DFT results

[DFT (r2SCAN)] GeNb₂SiSb₂ [P4̄m2]: resistivity ρ at 300 K = 23.8 μΩ·cm
[DFT (r2SCAN)] NaLi₃Zn₂Ge₂Se₈ [P1]: heat of formation = -0.89 eV atom⁻¹
[DFT (r2SCAN)] Sr₂CaSnTe₂Se₂ [P2/m], +1.2% shear strain between [001] and [010]: lowest optical phonon frequency at Γ (imaginary shown as negative) = -44.14 cm^-1, ε_∞ (isotropic average) = 6.883, static refractive index n(0) averaged over directions = 2.624
[MN12-SX] Sr₂CdO₃ [Immm], on the lattice of Ca2CdO3: computed minimum direct band gap = 4.391 eV
[PBEsol on HSE06 bands + spin-orbit coupling] ScAlN2 [R-3m], +1% biaxial strain in the (0001) plane (remark: doubtful): orientation-averaged mobility of holes at room temperature = 349.1 cm²/Vs, hole mobility at room temperature averaged over directions in the strained plane = 211.2 cm²/Vs, component of the hole mobility tensor normal to the strained plane at room temperature = 624.8 cm²/Vs
[DFT (PBEsol)] SrNb₂Pt₂ [I4/mmm]: heat of formation = -0.30 eV atom⁻¹
[DFT-LDA] BaSr₂S₃ [Immm] (remark: without LO-TO splitting): highest-frequency Γ mode without LO–TO splitting = 229 cm^-1
[MACE-MPA-0 (machine-learned potential)] Zn₂OS [I4̄2d]: volume = 15.8 Å³/atom
[DFT (r2SCAN)] Al₃AsSb₂ [P3m1], -2.4% biaxial strain in the (0001) plane: volume = 26.3 Å³/atom
[rVV10] AsSe [R3̄m]: crystal density = 5.579 g/cm³, mean nearest-neighbour distance = 2.840 Å, cell parameter a = 4.031 Å, c = 9.768 Å, average distance from the As site to its first coordination shell = 2.840 Å; vs lab value: AsSe (monoclinic, P21/c): density 4.811 g/cm³
[PET-OMat-S (machine-learned potential)] CoNiCuAl2 [P3m1], +1.5% shear strain between [0001] and [1-100]: lowest optical phonon frequency at Γ (imaginary shown as negative) = 134.0 cm^-1
[PET-OMAD-S (machine-learned potential)] In₂Ga₂PSb₃ [P3m1], +1.6% uniaxial strain along [0001], other dimensions held: lowest optical phonon frequency at Γ (imaginary shown as negative) = 28.43 cm^-1
[DFT (PBEsol)] TaMoN [P4/nmm]: ρλ along the c-axis = 63.02 10⁻¹⁶ Ω m²
[RS-DDH] MgZn₄S₃Te₂ [Imm2], +2% uniaxial strain along [100], other dimensions held: computed minimum direct band gap = 2.256 eV
[r2SCAN+rVV10] MAX-phase Ti₂AlN: electronic density of states near the Fermi level (within about 0.2 eV) = 0.449 states/eV per atom
[DFT (PBEsol)] AgCuPS4 [I-4], -1.5% biaxial strain in the (001) plane: lowest optical phonon frequency at Γ (imaginary shown as negative) = 53.98 cm^-1
[DFT (PBEsol)] YRh₂PtB [P4/mmm]: electronic density of states near the Fermi level (within about 0.2 eV) = 0.055 states/eV per atom, Hill shear modulus = 84.99 GPa, isotropic Young's modulus in the Voigt–Reuss–Hill (VRH) scheme = 223.8 GPa, C11 = 345.0 GPa, C12 = 137.3 GPa, C13 = 118.9 GPa
[PET-OMAD-S (machine-learned potential)] Ba₂CuZnGe₂ [P6̄m2]: heat of formation = -0.42 eV atom⁻¹
[DFT (PBEsol)] LuMgNO [P4/mmm], +3% biaxial strain in the (110) plane, other dimensions held (remark: without LO-TO splitting): highest-frequency Γ mode without LO–TO splitting = 467 cm^-1
[DFT (PBEsol)] BaMgPd₂Ag₂ [P3̄m1] (remark: without LO-TO splitting): highest-frequency Γ mode without LO–TO splitting = 193 cm^-1
[DD-RSH-CAM] AlGa3P2Sb2 [Pm]: computed band gap E_g = 0.88 eV
[MACE-MPA-0 (machine-learned potential)] La₂Ni₃Ge [P6̄m2], -0.5% biaxial strain in the (0001) plane (remark: without LO-TO splitting): highest-frequency Γ mode without LO–TO splitting = 220 cm^-1
[WC] ZnV₂O₆ [Amm2]: computed minimum direct band gap = 1.516 eV; vs lab value: ZnV2O6 (C2/m): smallest direct gap 2.6 eV (powder, diffuse reflectance)
[HSE12s] V2Ru3Ir3 [P-6m2]: electronic density of states near the Fermi level (within about 0.2 eV) = 0.789 states/eV per atom
[WC] Au₂ZrP₂ [P3̄m1]: electronic density of states near the Fermi level (within about 0.2 eV) = 0.165 states/eV per atom
[DFT (PBEsol)] ScPdGa [P6̄m2]: crystal density = 7.245 g/cm³, mean nearest-neighbour distance = 2.657 Å, cell parameter a = 4.348 Å, c = 3.094 Å, average distance from the Sc site to its 14 nearest neighbors = 2.970 Å
[DFT (r2SCAN)] LaFe2Ge2 [I4/mmm], +0.8% uniaxial strain along [100]: volume = 17.2 Å³/atom
[DFT (PBEsol)] BaCdOPo [P6₃mc] (remark: without LO-TO splitting): highest-frequency Γ mode without LO–TO splitting = 483 cm^-1
[vdW-DF] MgCdC₂N₄ [R3̄m], 1 + 1 superlattice: heat of formation = -0.48 eV atom⁻¹
[DFT-LDA] B₂NSb [I4̄2d]: computed minimum direct band gap = 1.701 eV
[TASK] In₂GaN₃ [Cmc2₁]: computed minimum direct band gap = 1.045 eV
[ωB97X] FrYSe₂ [R3̄m], -1.6% uniaxial strain along [11-20]: computed band gap E_g = 7.03 eV